First-principles data

SrHfZn2 (space group P4/mmm), (110) facet, 9.8 Å thick film; PBE; workfunction 2.81 eV
SrCu2Ga (space group R-3m), (11-20) facet, 4.2 Å thick film; PBE+D4; workfunction 3.31 eV
bcc iron, (110) facet, 7.9 Å thick film; PBEsol; workfunction 4.97 eV; vs observed: work function 5.12 eV ((110) face)
SbVSe4 (space group P2/m), two-dimensional (2D) nanosheet, 2 ML; PBE+D3(BJ); workfunction 5.29 eV
211 MAX phase Nb2AlC, (11-20) facet, 7.7 Å thick film; PBEsol; workfunction 3.61 eV
AgCuNiSn (space group F-43m), (110) facet, 8.9 Å thick film; PBEsol; workfunction 4.50 eV
AlCu (space group R-3m), (10-11) facet, 7.2 Å thick film; r²SCAN; workfunction 4.38 eV
MnP-type platinum silicide, (010) facet, 5.4 Å thick film; r²SCAN; workfunction 4.87 eV; vs observed: PtSi (Pnma): work function 5.4 eV (approximate mid-value of reported values)